First-principles data

We ran DFT-PBEsol on Al1 Ga1 Ir2 (P4/mmm, no. 123) and found that its bulk modulus K is 247 GPa.
When Ag1 Cu1 (P6/mmm, no. 191) is calculated with PET-OMat-S (machine-learned potential), the bulk modulus K is 88 GPa.
We ran DFT-PBEsol on Cs4 Li4 Se1 Te3 (I4mm, no. 107) and found that its bulk modulus K is 17 GPa.
We ran PET-MAD-S 1.6 (machine-learned potential) on Cd1 Hg3 S6 Zn2 (P3m1, no. 156) and found that its bulk modulus K is 61 GPa.
We ran DFT-PBEsol on Ca6 S8 Zr1 (Fm-3m, no. 225) and found that its bulk modulus K is 55 GPa.
When Ir1 Ru1 W2 (I4/mmm, no. 139) is calculated with SevenNet-l3i5 (machine-learned potential), the bulk modulus K is 320 GPa.
When CaPdSiN (P4/nmm) is calculated with DFT-PBEsol, the bulk modulus K is 120 GPa.
We ran PET-OMAD-S (machine-learned potential) on Pt1 Rh2 (Cmcm, no. 63) and found that its bulk modulus K is 287 GPa. Experimentally, Rh0.66Pt0.33 (fcc solid solution, Fm-3m) has a bulk modulus of 259 GPa (300 K, synchrotron XRD in diamond anvil cell).
When MgAgAl (Cmcm) is calculated with PET-OMAD-S (machine-learned potential), the bulk modulus K is 70 GPa.
We ran PET-OMat-S (machine-learned potential) on Mg5 Se8 Sn3 (R-3m, no. 166) and found that its bulk modulus K is 53 GPa.
When Ba1 P1 Pt3 (P4mm, no. 99) is calculated with DFT-PBEsol, the bulk modulus K is 136 GPa.
We ran PET-OMat-S (machine-learned potential) on Ag1 Al3 Ti2 (Cmmm, no. 65) and found that its bulk modulus K is 104 GPa.
When stishovite (SiO<sub>2</sub>) is calculated with DFT-PBEsol, the bulk modulus K is 294 GPa. Measurements on it find a bulk modulus of 306 GPa (stishovite, isothermal).
We ran PET-OMAD-S (machine-learned potential) on Al1 Cu3 (Pmmm, no. 47) and found that its bulk modulus K is 134 GPa.
When Ag2 Mg1 Se3 Sn1 Te1 (Cm, no. 8) is calculated with DFT-PBEsol, the bulk modulus K is 48 GPa.
We ran DFT-PBEsol on La2 Ni1 Pt1 Zn4 (Amm2, no. 38) and found that its bulk modulus K is 84 GPa.
When wurtzite GaSb is calculated with PET-OMAD-S (machine-learned potential), the bulk modulus K is 48 GPa. As measured, GaSb (zincblende, F-43m) has a bulk modulus of 56.3 GPa.
When Ag2 Hg1 Si1 Te4 (I-42m, no. 121) is calculated with DFT (r2SCAN), the bulk modulus K is 44 GPa.
We ran EAM (force field) on Ag2 Mo1 (R-3m, no. 166) and found that its bulk modulus K is 107 GPa.
When Ag1 Au3 Te2 Y4 (Imm2, no. 44) is calculated with DFT (r2SCAN), the bulk modulus K is 69 GPa.
We ran DFT (LDA) on HfRh2Cu (P4/mmm) and found that its bulk modulus K is 232 GPa.
We ran DFT-PBEsol on Cd1 In1 N1 Sc2 (P4/mmm, no. 123) and found that its bulk modulus K is 100 GPa.
When calcite-type CdCO<sub>3</sub> is calculated with DFT-PBEsol, the bulk modulus K is 103 GPa. Experimentally, it has a bulk modulus of 97 GPa (calcite structure, powder, 300 K, high-pressure energy-dispersive XRD).
When Al3 As3 Ga2 Sb2 (Imm2, no. 44) is calculated with DFT-PBEsol, the bulk modulus K is 62 GPa.
When Al3 Cu2 (P-3m1, no. 164) is calculated with PET-OMAD-S (machine-learned potential), the bulk modulus K is 106 GPa.
When LaSc2NSe2 (P-3m1) is calculated with DFT-PBEsol, the bulk modulus K is 106 GPa.
When Ge4 Hf4 Pd1 Pt3 (P-43m, no. 215) is calculated with DFT-PBEsol, the bulk modulus K is 160 GPa.
We ran DFT-PBEsol on Nb1 V4 W1 (F-43m, no. 216) and found that its bulk modulus K is 226 GPa.
When As1 In4 P2 Sb1 (P3m1, no. 156) is calculated with PET-OMat-S (machine-learned potential), the bulk modulus K is 47 GPa.
We ran PET-OMAD-S (machine-learned potential) on As2 In4 P1 Sb1 (I-4, no. 82) and found that its bulk modulus K is 53 GPa.
We ran DFT-PBEsol on Cu3 Pd1 Pt2 (P4/mmm, no. 123) and found that its bulk modulus K is 212 GPa.
When CaMg2PdPt (Cmcm) is calculated with PET-OMat-S (machine-learned potential), the bulk modulus K is 65 GPa.